DFT results

When MgCr2O4 (Fd-3m) is calculated with r2SCAN+U, the average volume per atom is 10.4 Å3/atom. As measured, it has a volume of 10.32 Å³/atom (293 K, diffraction).
We ran r2SCAN+U on Li2 O12 Pb1 W3 (C2/c) and found that its average volume per atom is 12.0 Å3/atom.
We ran r2SCAN+U on Ba1 F5 K1 Pb1 (P3m1) and found that its average volume per atom is 20.3 Å3/atom.
When Bi1 Ga1 Ni2 O6 (R3) is calculated with HSE06 hybrid DFT, the average volume per atom is 10.8 Å3/atom.
We ran DFT-LDA on Sc2HfCO2 (P63/mmc) and found that its average volume per atom is 11.2 Å3/atom.
When jarosite (KFe<sub>3</sub>(SO<sub>4</sub>)<sub>2</sub>(OH)<sub>6</sub>) is calculated with r2SCAN+U, the average volume per atom is 10.2 Å3/atom.
When Ga3 P1 Sb2 (Cc) is calculated with r2SCAN+rVV10, the average volume per atom is 25.3 Å3/atom.
When ordered Ga<sub>0.5</sub>Al<sub>0.5</sub>As (Pna2<sub>1</sub>) is calculated with HSE06 hybrid DFT, the average volume per atom is 22.9 Å3/atom.
We ran r2SCAN meta-GGA on Hf2 Sc3 Sn3 (Cmcm) and found that its average volume per atom is 22.4 Å3/atom.
We ran r2SCAN meta-GGA on B8 Mn9 Pt2 (I-4m2) and found that its average volume per atom is 9.6 Å3/atom.
When Li2Cu2Mg2PH4Br9 (P1) is calculated with r2SCAN meta-GGA, the average volume per atom is 23.7 Å3/atom.
We ran r2SCAN meta-GGA on Ge4 O12 Sr1 Y2 (P4/nbm) and found that its average volume per atom is 13.9 Å3/atom.